DFT results

When Na2HgSe2 (space group I4/mmm) is calculated with r2SCAN meta-GGA, the mean electron mass is 0.30 electron masses. We ran DFT (PBE) on Y2C (space group No. 166) (at 3 gigapascals) and found that its calculated band gap is 0.00 eV. In experiments on Y2C (R-3m) at ambient pressure, the band gap is 0 eV (metallic, no gap). We ran DFT (PBEsol) on cubic BN (under biaxial strain of +1% in the (110) plane) and found that its hole mass (harmonic mean over directions) is 0.519 m_e, its energy relative to the unstrained cell is 3.489 meV/atom and its mean in-plane stress, positive in tension is 9.866 GPa. When inverse perovskite InLa3N is calculated with r2SCAN meta-GGA, the energy of formation is -1.04 eV per atom. We ran DFT-LDA on InAuLi2 (space group No. 216) and found that its elastic constant C44 is 47.43 GPa and its Poisson's ratio (Hill average) is 0.348. When rock-salt CsF (space group Fm-3m) (at 3 GPa) is calculated with TASK, the calculated smallest direct gap is 7.744 eV. We ran DFT (PBE) on hcp Cd (space group P63/mmc) and found that its volume is 22.4 Å³ per atom. In the lab, it shows a volume of 21.59 Å³/atom (diffraction). When TiSiN (space group No. 109) is calculated with PET-OMat-S (machine-learned potential), the volume is 11.4 Å³ per atom. We ran PET-OMAD-S (machine-learned potential) on half-Heusler FeNbSb and found that its volume is 17.0 Å³ per atom. When RhS2 (space group No. 136) is calculated with vdW-DF-cx, the volume is 17.4 Å³ per atom. In experiments on RhS2 (Pa-3), the volume is 14.40 Å³/atom (diffraction). We ran RPBE on Al3P2Sb (space group I-4m2) (+0.8% biaxial strain in the (001) plane) and found that its calculated band gap is 1.10 eV. We ran GW (G0W0@PBE) on 3C-SiC (at 4 gigapascals) and found that its calculated smallest direct gap is 5.650 eV. As measured, SiC (3C, F-43m) at ambient pressure has a smallest direct gap of 6.0 eV (298 K).